Calculated properties

Cs2RbTl3I6 (C2/m, No. 12) (ε_biax = -2.4% in the (001) plane) was studied in r2SCAN, where its volume per atom equals 48.9 Å³ per atom.
Within HSE06+D3(BJ), C5H4Br2OS2 (C2/c, No. 15) (pressurized to 1 GPa) is found to have a volume per atom of 13.8 Å³ per atom. As measured, C5H4Br2OS2 (C2/c) at ambient pressure has a volume of 15.00 Å³/atom (100 K, diffraction).
Zn5HgO6 (C2/m) was studied in MACE-MPA-0 (machine-learned potential), where its volume per atom equals 11.1 Å³ per atom.
Within HSE06+D3, C10H8BCl2N2 (P-1, No. 2) (pressurized to 1 GPa) is found to have a volume per atom of 10.4 Å³ per atom. As measured, C10H8BCl2N2 (P-1) at ambient pressure has a volume of 11.18 Å³/atom (100 K, diffraction).
Within PET-OMAD-S (machine-learned potential), δ′-dititanium nitride (ε_biax = +2.25% in the (110) plane) is found to have a volume per atom of 12.7 Å³ per atom. Measurements on unstrained Ti2N (I41/amd) find a volume of 12.58 Å³/atom (diffraction).
Within r2SCAN+D3(BJ), XeF3 (P21/c, No. 14) is found to have a volume per atom of 18.3 Å³ per atom.
Ru7Ni (Pmmm, No. 47) was studied in MACE-MPA-0 (machine-learned potential), where its volume per atom equals 13.7 Å³ per atom.
Mg3SnSe2Te2 (P4/mmm, No. 123) was studied in PBEsol, where its volume per atom equals 24.9 Å³ per atom.
Ni2Co4Al3 (P-3m1, No. 164) was studied in r2SCAN+rVV10, where its volume per atom equals 11.5 Å³ per atom.
Within HSE06, ordered Nb0.75Ta0.25Ru (P4/mmm, No. 123) is found to have a volume per atom of 15.7 Å³ per atom.
Within HSE06+D3, Sb2Sc2Se3Te3 (R3m) is found to have a volume per atom of 27.6 Å³ per atom.
Tl2GeBr3Cl2I (Cm, No. 8) was studied in PET-OMat-S (machine-learned potential), where its volume per atom equals 33.6 Å³ per atom.
Ti5Ni3Pd3Al (Imm2, No. 44) (pressurized to 6 GPa) was studied in PET-OMat-S (machine-learned potential), where its volume per atom equals 13.9 Å³ per atom.
CaWF6 (Fm-3m) was studied in PET-OMat-S (machine-learned potential), where its volume per atom equals 19.7 Å³ per atom.
Within PBEsol, MnFe3 (Pmma, No. 51) is found to have a volume per atom of 10.8 Å³ per atom.
Within PBEsol, beta-NbPt3 is found to have a volume per atom of 15.4 Å³ per atom. Experimentally, it has a volume of 15.35 Å³/atom (diffraction).